First-principles data

- GaTlPAs (space group I-4m2): r2SCANh (remark: doubtful: it includes the strain energy of another functional's geometry) energy relative to the Pmm2 order 2.009 meV/atom
- Al3Cu3Ni2 (space group P4mm): WC (remark: doubtful: it includes the strain energy of another functional's geometry) formation energy -0.22 eV per atom
- SiC (space group I-4m2), +1% biaxial strain in the (001) plane: PET-OMAD-S (machine-learned potential) volume 10.8 Å³ per atom [observed: unstrained SiC (R3m): volume = 10.34 Å³/atom (diffraction)]
- ZnCdSe2 (space group R3m), +4.5% biaxial strain in the (0001) plane: DFT (PBEsol) (remark: without LO-TO splitting) highest zone-center phonon frequency 208 cm⁻¹
- zinc-blende magnesium monoxide: DFT (PBE) formation energy -2.57 eV per atom [observed: MgO (periclase, Fm-3m): formation enthalpy = -601.7 kJ/mol (298 K, coarse crystals)]
- Co3IrGeSi3 (space group R3), at 2.5 GPa: PET-OMat-S (machine-learned potential) lowest optical phonon at the zone centre (negative if imaginary) 113.1 cm⁻¹
- Lu2RhCoC2 (space group Pmmm): MACE-MPA-0 (machine-learned potential) volume 14.9 Å³ per atom
- Pt6FeMn (space group P4/mmm), +1.5% uniaxial strain along [110]: DFT (r2SCAN) lattice constant a 3.923 Å, lattice constant c 7.766 Å, density 17.81 g/cm³, mean distance to the nearest neighbour 2.741 Å, shortest distance from Pt to its first shell of neighbours 2.738 Å, longest distance from Pt to its first shell of neighbours 2.796 Å
- MoNi6Si6 (space group P6/mmm): DFT (PBE) formation energy -0.47 eV per atom
- Hg2Mg3S4Se (space group R3m): WC hole mass (harmonic mean over directions) 0.227 m_e
- NiCuMg (space group P3m1), on the lattice of NiCuIn: DFT (r2SCAN) density of states within about 0.2 eV of the Fermi level 0.589 states/eV per atom
- AlH3 (space group R-3c), +2% uniaxial strain along [0001], other dimensions held: DFT-LDA energy relative to the unstrained cell 1.190 meV/atom, uniaxial stress, positive in tension 2.409 GPa
- fluorite-type CuAl2 (space group Fm-3m), at 10 GPa: EAM (force field) (remark: without LO-TO splitting) highest zone-center phonon frequency 273 cm⁻¹
- GeS, sheet, +2.4% uniaxial strain in its plane, at right angles to a shortest lattice vector: DFT (PBE) calculated band gap 1.31 eV
- lanthanum oxide chloride (space group P4/nmm): AM05 volume 19.2 Å³ per atom [observed: volume = 19.46 Å³/atom (diffraction)]
- FeTi2Hf8Ge7 (space group P-31m): DFT (PBE) largest spin moment on one atom 1.470 μB
- trinickel boride (space group Pnma), +1.2% uniaxial strain along [010]: PET-OMat-S (machine-learned potential) energy relative to the unstrained cell 0.805 meV/atom, uniaxial stress, positive in tension 2.254 GPa
- hexagonal zinc monoselenide: DFT (r2SCAN) volume 22.6 Å³ per atom [observed: volume = 22.39 Å³/atom (diffraction)]
- Li4RbCsBr6 (space group C2/m): PET-OMAD-S (machine-learned potential) bulk modulus 20 GPa
- fcc platinum: DFT (PBE) elastic constant C44 71.70 GPa, Poisson's ratio (Hill average) 0.401, longitudinal speed of sound in a polycrystal 3.877 km/s, transverse speed of sound in a polycrystal 1.575 km/s, elastic Debye temperature 212.4 K [observed: C44 = 76.5 GPa (fcc), Poisson's ratio = 0.38 (polycrystal, 295 K), longitudinal speed of sound = 3.96 km/s (298 K), transverse speed of sound = 1730 m/s (293 K), Debye temperature = 240 K (fcc)]
- SbInP2 (space group Cm): PET-OMat-S (machine-learned potential) shear modulus (Hill average) 17.27 GPa, Young's modulus (Hill average) 43.44 GPa
- Zn2Mg5O7 (space group C2/m), +3% uniaxial strain along [010]: MACE-MPA-0+D3(BJ) (machine-learned potential) energy relative to the unstrained cell 5.230 meV/atom, uniaxial stress, positive in tension 5.623 GPa
- AlGaNSb (space group Pmm2): DFT (PBE) density 5.085 g/cm³, mean distance to the nearest neighbour 2.158 Å, lattice constant a 3.259 Å, lattice constant b 4.049 Å, lattice constant c 5.753 Å, mean distance from the N site to its 4 nearest neighbours 2.026 Å
- MoWTe4 (space group Cm), -1.6% uniaxial strain along [010]: rev-vdW-DF2 lattice constant a 14.35 Å, lattice constant b 3.485 Å, lattice constant c 6.155 Å, density 8.622 g/cm³, mean distance to the nearest neighbour 2.727 Å, shortest distance from W to its first shell of neighbours 2.728 Å
- WMo2S6, sheet: RPBE+SOC mean electron effective mass 0.41 electron masses
- Cu7Ni (space group C2/m), -1.2% biaxial strain in the (001) plane: EAM (force field) volume 11.6 Å³ per atom
- CdMgHF3 (space group Cmcm): HSE03 calculated band gap 5.74 eV
- gamma-Nb4N3 (space group I4/mmm): PET-OMat-S (machine-learned potential) volume 12.2 Å³ per atom
- Sr2KAsI2 (space group P-6m2): GW (G0W0@LDA) calculated smallest direct gap 1.591 eV
- B2NSb (space group P-6m2): r2SCAN+rVV10 volume 15.6 Å³ per atom
- SnTiCaPbO6 (space group I-4): DFT (PBE) mean electron effective mass 0.60 electron masses
- Fe13Mn3 (space group P4/mmm): PET-OMat-S (machine-learned potential) elastic constant C44 109.2 GPa, Poisson's ratio (Hill average) 0.268, longitudinal speed of sound in a polycrystal 5.633 km/s, transverse speed of sound in a polycrystal 3.172 km/s, elastic Debye temperature 468.9 K